Calculated properties

formula	space group	theory	calculated E_gap [eV]	experimental value
Sb₂Po₂Te	No. 164	r²SCAN+rVV10	0.00	-
WZn₃O₆	No. 146	r²SCAN+U	3.05	-
CdTl₂SiTe₄	No. 121	r²SCAN+rVV10	0.91	-
BaSeS3	R3m	r²SCAN	1.11	-
ScH2I	Cmc21	r²SCAN+rVV10	1.62	-
1T-Lu₂CCl₂	-	G0W0 with spin-orbit coupling	1.85	-
Ba2SeS3	P1	G0W0 with spin-orbit coupling	2.84	-
ScPdH	P4/mmm	r²SCAN	0.00	-
ZnBa₂S₃	No. 62	r²SCAN	2.36	band gap 3.18 eV (powder, optical absorption spectrum)
TlMgTa2O6	R3	r²SCAN	0.00	-
Cs3Bi2Cl9	P-3m1	an optimally tuned hybrid with spin-orbit coupling	3.87	Cs3Bi2Cl9 (Pnma): optical gap 3.02 eV (UV-vis absorption)
CaCuAs	P63/mmc	HSE06	0.52	-
AcGaO3	R-3c	HSE06	4.86	-
double perovskite La₂LiSbO₆	-	DD-r²SCANH with spin-orbit coupling	7.13	-
AlAg₂Ti₂	No. 139	PBEsol	0.00	-
LaCd2SbO6	P-1	r²SCAN	2.12	-